MgIrGe (P4/nmm), (100)-oriented surface, 8.2 Å thick layer
functional: BLYP
remark: doubtful: it includes the strain energy of another functional's geometry
surface energy γ: 0.8 J m⁻²

SnSi<sub>3</sub>O<sub>8</sub> (C2), Vac<sub>Si</sub><sup>×</sup> center (site 1 of 2), supercell of 24 atoms
functional: r²SCAN+rVV10
total magnetization of the cell: 4 Bohr magnetons
largest local magnetic moment (spin contribution): 0.805 Bohr magnetons

AsP (R-3m), 2D form, 2-layer-thick film
functional: HSEsol
theoretical energy band gap: 1.8 eV
lab value: bulk AsP (alloy, Cmce): band gap = 0.23 eV (FTIR absorption)

CoRh3Sb8 (P1)
functional: PET-OMat-S (machine-learned potential)
polycrystalline shear wave velocity: 2.503 km/s
θ<sub>D</sub> from the mean sound velocity: 296.1 K

WPt<sub>2</sub>Ni (I4/mmm), (100)-oriented surface, 3.8 Å thick layer
functional: MGGAC
electronic density of states near the Fermi level (within about 0.2 eV): 1.239 states/eV per atom

In<sub>4</sub>Se<sub>3</sub>S, P<sub>S</sub> center (site 2 of 2) in a sheet, substitution level 1/4
functional: DFT-HSE06
CBM depth below vacuum: 5.4 eV

La<sub>8</sub>Ge<sub>5</sub>Bi (I-4)
functional: DFT-PBEsol
electronic density of states near the Fermi level (within about 0.4 eV): 0.645 states/eV per atom

Ag<sub>5</sub>InF<sub>8</sub> (C2/m), Ag<sub>i</sub><sup>×</sup> center, 28-atom cell, μ<sub>i</sub> = μ<sub>i</sub>(pure element)
functional: DFT-HSE06
remark: doubtful: it includes the strain energy of another functional's geometry
formation enthalpy: 1.1 eV

NdSF (P4/nmm), (001) surface, 13.6 Å film
functional: DFT-PBEsol
CBM depth below vacuum: 5.5 eV

Cu2CdSiTe4 (Fmm2)
functional: DFT-HSE06
harmonic mean of the directional hole effective masses: 0.231 m_0

TaRh (P4/mmm), (101)-oriented surface, 18.2 Å thick layer
functional: HISS+SOC
remark: doubtful: it includes the strain energy of another functional's geometry
surface energy γ: 2.5 J m⁻²

UCu<sub>2</sub>P<sub>2</sub> (P-3m1), (11-20)-oriented surface, 3.8 Å thick layer
functional: DFT-HSE06
remark: doubtful
CBM depth below vacuum: 3.2 eV